Computed values

With r²SCAN, we obtain for hexagonal NbCoGe (space group P63mc) (non-spin-polarized) a formation energy of -0.39 eV/atom.
With r²SCAN, we obtain for delafossite CuCrO2 a calculated band gap of 1.98 eV. Experimentally, CuCrO2 (R-3m) has a band gap of 3.2 eV.
Calculations on hexagonal YbMg2 (space group P63/mmc) with r²SCAN yield an average volume per atom of 26.8 A^3/atom. In experiments on YbMg2 (P63/mmc), the volume is 28.33 Å³/atom (diffraction).
Calculations on Ca2Mn3O8 (space group C2/m) with GGA-PBE yield a mass density of 4.06 g/cm³, an E_hull (compound itself excluded from the hull) of -64 meV atom⁻¹ and a cohesive energy of 5.33 eV/atom.
With r²SCAN, we obtain for hexagonal Be3MoN3 (space group P63/mmc) a bulk modulus B0 of 263 GPa.
Calculations on orthorhombic K2PtH3 (space group Cmmm) with r²SCAN yield a formation energy of -0.43 eV/atom.
Calculations on CdFeF4 (space group I41/amd) with r2SCAN+U yield a mass density of 4.63 g/cm³ and an E_hull (compound itself excluded from the hull) of 135 meV atom⁻¹.
With r²SCAN, we obtain for tetragonal RuSbO4 (space group I41md) a formation energy of -1.35 eV/atom.
Calculations on monoclinic WMn2FeP4 (space group Cc) with r²SCAN yield a net magnetization of 0.50 μB per atom.
Calculations on Lu2FeNi3Al2 (space group Pn-3m) with r²SCAN yield a net magnetization of 0.00 μB per atom.
Calculations on tetragonal Li5Ru4Rh6Si5 (space group I4/mmm) with GGA-PBE yield a net magnetization of 0.00 μB per atom.
Calculations on Zn4TlAs3 (space group Amm2) with HSE06 yield a calculated lowest direct bandgap of 0.61 eV.
Calculations on hexagonal WBeB4 (space group P6/mmm) with r²SCAN yield a mass density of 8.13 g/cm³, an E_hull (compound itself excluded from the hull) of 213 meV atom⁻¹, a cohesive energy of 6.12 eV/atom and an electronic DOS g(EF) of 0.11 per eV per atom.
With r2SCAN+U+rVV10, quasi-harmonic to first order, we obtain for tetragonal Rb2NiMnCl6 (space group P4/mmm) an orientation-averaged CLTE at 300 K calculated with r²SCAN+U of 22.9 ppm/°C and a mode-averaged Gruneisen parameter ⟨γ⟩ at T = 300 K calculated with r²SCAN+U of 1.72.
Calculations on Rb2PbMgBr6 (space group C2/m) with r2SCAN+rVV10 yield a net magnetization of 0.00 μB per atom.
Calculations on hexagonal LaNiP (space group P63/mmc) with r²SCAN yield a net magnetization of 0.00 μB per atom.
With r2SCAN+rVV10, we obtain for hexagonal K2PtS2 (space group P-62m) an average volume per atom of 24.6 A^3/atom. In experiments on K2PtS2 (Immm), the volume is 23.82 Å³/atom (diffraction).
Calculations on rhombohedral Ni3MnFe2O8 (space group R3m) with r²SCAN yield a formation energy of -1.49 eV/atom.
Calculations on orthorhombic K2Fe3Se4 (space group Ibam) with r²SCAN yield a formation energy of -0.82 eV/atom.
With r²SCAN, we obtain for Ba2Pt3H12 (space group I4/mmm) a formation energy of -0.30 eV/atom.
With GGA-PBE, we obtain for orthorhombic CaTa2O6 (space group Pmc21) a formation energy of -2.99 eV/atom.
With r²SCAN, we obtain for brucite-type Fe(OH)2 (transition: Néel) an energy of the spin-disordered state relative to the magnetically ordered state of 12 meV per spin, a proportion of spin magnitude preserved under magnetic disorder of 100 % and a pressure change ΔP induced by magnetic disorder of 0.2 GPa.
Calculations on Na2La2V3O10 (space group I4/mmm) with r2SCAN+U yield a formation energy of -2.89 eV/atom.
Calculations on trigonal Li4BiCuS4 (space group P-3m1) with r2SCAN+D4 yield a formation energy of -1.02 eV/atom.